Calculated properties

## NbTa₃O₈ (No. 10)
PW91 results
electronic density of states near the Fermi level (within about 0.4 eV): 0.424 states/eV per atom

## V₄NbSi₃ (No. 140)
PET-OMAD-S (machine-learned potential) results
stiffness matrix element C44: 78.02 GPa
Poisson's ratio (Voigt–Reuss–Hill average): 0.265
longitudinal sound velocity v_l (polycrystalline): 7.391 km/s
transverse elastic wave velocity in the polycrystal: 4.177 km/s
elastic-constant Debye temperature T_D: 582.2 K

## high-temperature Ir₂LaSi₂
DFT (PBE) results
volume per atom: 17.8 Å³ per atom
measured: Ir2LaSi2 (I4/mmm): volume 17.18 Å³/atom (diffraction)

## lithium niobate-type zinc metagermanate
HSE06@PBE results
calculated minimum direct band gap: 3.586 eV

## CuFeI4 (Cm), -1.5% biaxial strain in the (001) plane
DFT-LDA results
remark: doubtful
total energy per atom referenced to zero strain: 2.691 meV atom⁻¹
average in-plane stress (tensile positive): -1.180 GPa

## Ga₂YLaO₆ (No. 155)
DFT (PBEsol) results
remark: doubtful
hole effective mass (harmonic mean over directions): 1.687 mₑ

## orthorhombic PdTi martensite
DFT (r2SCAN) results
softest optical mode frequency at q = 0 (negative if unstable): 79.31 cm⁻¹

## Al₂GaN₃ (No. 164)
HSE06@PBE results
calculated band gap: 4.18 eV
measured: Al2GaN3 (alloy, P63mc): band gap 4.87 eV (film, optical transmittance and reflectance)

## purple plague (AuAl2) (Fm-3m), +1.6% uniaxial strain along [001], other dimensions held
DFT (PBE) results
remark: without LO-TO splitting
top zone-centre optical mode: 246 cm⁻¹

## Pt₂BaS₃ (No. 92), -1.6% biaxial strain parallel to (001)
DFT (PBE) results
out-of-plane strain normal to (001): 1.348 %

## SnSi₄C₅ (No. 160)
DFT-LDA results
volume per atom: 11.1 Å³ per atom

## cobalt aluminide (No. 25), uniaxial ε_[001] = -2.25%, ε_⊥ = 0
DFT (PBE) results
net magnetization: 0.39 Bohr magnetons per atom